formula; space group; system; method; remark; result; lab value
alpha-PbO2-type germanium dioxide; Pbcn; -; DFT-PBE; -; average volume per atom 9.5 A^3/atom; GeO2 (P42/mnm): volume 9.23 Å³/atom (diffraction)
Sc2AlBiO6; R3; -; DFT-PBE; -; average volume per atom 11.9 A^3/atom; -
SnGeSi; P3m1; neutral Si vacancy (next to 3 Ge and 1 Sn), 24-atom cell; DFT (r2SCAN); -; N(E) within ~0.4 eV of E_F 0.203 states/eV per atom; -
Ti3MnO8; P63mc; V_O^{0} center (site 2 of 4), 24-atom cell, from the pure elements; DFT-PBE; -; E_form 3.15 eV; -
Sn2Pt2S7Se; Cm; isolated sheet, 2 layers; DFT (LDA); doubtful; E_vac − E_CBM 5.28 eV; -
BaSrTi2O6 (BST50); Fm-3m; -; DFT-PBEsol; -; "density 5.646 g/cm3; mean NN distance 2.134 Å; length of lattice vector a 7.885 Å; mean Sr–neighbor distance (12 nearest neighbors) 2.788 Å; mean Ba–neighbor distance (12 nearest neighbors) 2.788 Å"; -
NbWS4; Cm; sheet, 2 layers; PBE+D3(BJ); -; cleavage energy 0.62 J/m²; -
AgCd (11-20); P-6m2; 10.5 Å film; DFT-PBEsol; -; theoretical band gap E_g 0.00 eV; bulk AgCd (Pm-3m): band gap 0 eV (metallic, no gap)